First-principles data

- LaRbSe$_2$ in R$\bar{3}$m: PBEsol+D3 atomic volume 32.8 A^3/atom; vs measured: volume 33.60 Å³/atom (153 K, diffraction)
- C$_{14}$H$_{12}$O$_8$S$_4$ in P$\bar{1}$, -1% (001) biaxial strain: PET-OMat-S+D3(BJ) (machine-learned potential) atomic volume 11.0 A^3/atom; vs measured: unstrained C14H12O8S4 (P-1): volume 11.43 Å³/atom (100 K, diffraction)
- SnRb$_2$H$_5$F in I4mm, +1.5% axial strain in the [100] direction: PET-OMat-S (machine-learned potential) atomic volume 18.6 A^3/atom
- ZrTi3B2 in P-1: PET-MAD-S 1.6 (machine-learned potential) atomic volume 14.2 A^3/atom
- ZrSi5C6 in P-4m2: GFN1-xTB (tight binding) atomic volume 12.1 A^3/atom
- Hf$_3$Ge$_2$ in P4/mbm, at 5 GPa: HSE06 atomic volume 18.2 A^3/atom
- K2MnGeF6 in R-3: PET-OMat-S (machine-learned potential) atomic volume 16.3 A^3/atom
- AlBN$_2$ in P$\bar{4}$m2, +3% (110) biaxial strain: LDA atomic volume 8.1 A^3/atom
- zircon-type HfSiO$_4$, +0.75% axial strain in the [110] direction: PET-OMAD-S (machine-learned potential) atomic volume 10.7 A^3/atom; vs measured: unstrained HfSiO4 (I41/amd): volume 10.73 Å³/atom (diffraction)
- PbAl$_5$Ru$_6$ in Cmmm: PBEsol atomic volume 14.0 A^3/atom
- MnWTi in I4mm, +2% (110) biaxial strain: mBEEF atomic volume 14.1 A^3/atom
- V$_2$SSe$_3$ in Pmm2: r2SCAN+rVV10 atomic volume 19.9 A^3/atom
- Ir3CuAl4 in P2/m: r2SCAN atomic volume 13.6 A^3/atom
- CoMo$_{15}$ in Pm$\bar{3}$m: PBEsol atomic volume 15.1 A^3/atom
- hcp Cu in P6$_3$/mmc, +4.5% (0001) biaxial strain: r2SCAN atomic volume 12.2 A^3/atom; vs measured: unstrained Cu (Fm-3m): volume 11.81 Å³/atom (diffraction)
- CO$_2$ in P4$_2$/mnm, at 6 GPa: optB88-vdW atomic volume 10.8 A^3/atom; vs measured: CO2 (Pa-3) at ambient pressure: volume 14.82 Å³/atom (150 K, diffraction)
- RhScLiSb in F$\bar{4}$3m: r2SCAN+rVV10 atomic volume 16.4 A^3/atom
- Cd$_2$Au$_2$ScY in P4/mmm, -3% (110) biaxial strain: SevenNet-0 (machine-learned potential) atomic volume 21.0 A^3/atom
- Pt2SiSn in Fdd2: HSE06 atomic volume 17.6 A^3/atom
- AlInSe$_2$ in I$\bar{4}$2d, at 0.5 GPa: r2SCAN atomic volume 27.4 A^3/atom
- NbYBa$_2$O$_6$ in Fm$\bar{3}$m, -0.5% axial strain in the [111] direction: MACE-MPA-0+D3(BJ) (machine-learned potential) atomic volume 15.4 A^3/atom; vs measured: unstrained NbYBa2O6 (Fm-3m): volume 14.99 Å³/atom (diffraction)
- Al$_2$Zn$_2$Ti$_2$Hf in C2/m, +0.75% (001) biaxial strain: HSE06 atomic volume 16.7 A^3/atom
- Ca3Au2AgAl3 in P-62m: PET-OMAD-S (machine-learned potential) atomic volume 20.9 A^3/atom
- Al$_4$Ir$_5$W in P4/mmm: PET-OMat-S (machine-learned potential) atomic volume 14.0 A^3/atom
- Ni$_2$CrCd$_5$O$_8$ in P4/mmm: r2SCAN atomic volume 12.0 A^3/atom
- Ba$_3$SiO in Pm$\bar{3}$m: LDA atomic volume 29.0 A^3/atom
- BaLuP2O8 in P-3m1, +2% biaxial strain in the (0001) plane: HSE06 atomic volume 16.2 A^3/atom
- SnSi3O6 in R3: r2SCAN+rVV10 atomic volume 12.7 A^3/atom
- Ti$_3$SbO$_2$ in P$\bar{3}$m1, at 6 GPa: PET-OMat-S (machine-learned potential) atomic volume 12.6 A^3/atom
- W$_8$Al in I4/mmm: GFN1-xTB (tight binding) atomic volume 16.6 A^3/atom
- ZnAg$_2$Ba$_2$O$_2$Se$_2$ in I4/mmm: r2SCAN+D3(BJ) atomic volume 19.7 A^3/atom
- PtNiCr$_6$ in Pm$\bar{3}$: PET-OMat-S (machine-learned potential) atomic volume 12.1 A^3/atom